DFT results

* monoclinic lead hexafluorozirconate (PbZrF6) in No. 13: HSE06 computed band gap 6.61 eV
* tetragonal CaMgAg5 in No. 119: r2SCAN computed band gap 0.00 eV
* tetragonal Mg2Pt3Al in No. 123: r2SCAN computed band gap 0.00 eV
* tetragonal Li2BaTa2O7 in No. 139: HSE06 computed band gap 3.69 eV
* orthorhombic Na5LiBi2 in No. 25: r²SCAN+rVV10 computed band gap 0.24 eV
* RhSbTe in P21/c: HSE06 computed band gap 0.00 eV
* orthorhombic La4As3Te in No. 65: r2SCAN computed band gap 0.00 eV
* orthorhombic TeSeO4 in No. 46: G0W0 with spin-orbit coupling computed band gap 4.61 eV
* orthorhombic Ca2TiO4 in No. 26: DD-r²SCANH computed band gap 4.84 eV
* rhombohedral BN9 in No. 146: HSE06 computed band gap 5.05 eV
* rhombohedral AuInS2 in No. 166: G0W0 with spin-orbit coupling computed band gap 2.06 eV
* Sr2Pt in Fm-3m: r2SCAN computed band gap 0.00 eV
* alpha-zinc thioaluminate: HSE06 computed band gap 3.47 eV; vs observed: band gap = 3.42 eV (spinel)
* Sc2Ag2C in P-3m1: r2SCAN computed band gap 0.00 eV
* monoclinic tantalum pentoxide (Ta2O5) in No. 5: HSE06 computed band gap 3.89 eV; vs observed: Ta2O5 (phase not stated): band gap = 3.9 eV
* orthorhombic CaBeC in No. 62: DD-RSH-CAM computed band gap 1.55 eV
* Hg2Br in C2/m: HSE06 computed band gap 0.57 eV
* orthorhombic RaPb2F6 in No. 71: DD-r²SCANH with spin-orbit coupling computed band gap 7.09 eV
* rhombohedral Ag3PbSI3 in No. 160: HSE06 computed band gap 1.90 eV
* tetragonal BaOs2Sb2 in No. 139: r²SCAN+rVV10 computed band gap 0.00 eV
* trigonal LaAlSi2 in No. 164: r²SCAN+rVV10 computed band gap 0.00 eV
* trigonal Ti3PdPt2Ge3 in No. 156: HSE06 computed band gap 1.40 eV
* trigonal lutetium oxysulfide (Lu2O2S) in No. 164: HSE06 computed band gap 4.20 eV; vs observed: optical gap = 4.48 eV (at an unstated temperature, by diffuse reflectance, on a powder)
* cubic Cd4Al6O12S in No. 217: r2SCAN computed band gap 3.37 eV
* orthorhombic CsLuBeTe3 in No. 63: r²SCAN+rVV10 computed band gap 1.63 eV
* Li2HgI4 in I-4: HSE06 computed band gap 3.14 eV
* triclinic RbAg(IO3)4 in No. 1: DD-r²SCANH with spin-orbit coupling computed band gap 3.01 eV
* orthorhombic CuAuS in No. 67: HSE06 computed band gap 2.58 eV
* orthorhombic antimony trifluoride (SbF3) in No. 40: HSE06 computed band gap 5.80 eV; vs observed: optical gap = 4.3 eV (UV-vis-NIR absorption edge)
* 15R-ZnS in R3m: HSE06 computed band gap 3.40 eV; vs observed: ZnS (phase not stated): band gap = 3.7 eV (298 K)
* rhombohedral potassium metathioborate (KBS2) in No. 167: r2SCAN computed band gap 3.06 eV
* Cs2CuAuS4 in Amm2: HSE06 computed band gap 1.68 eV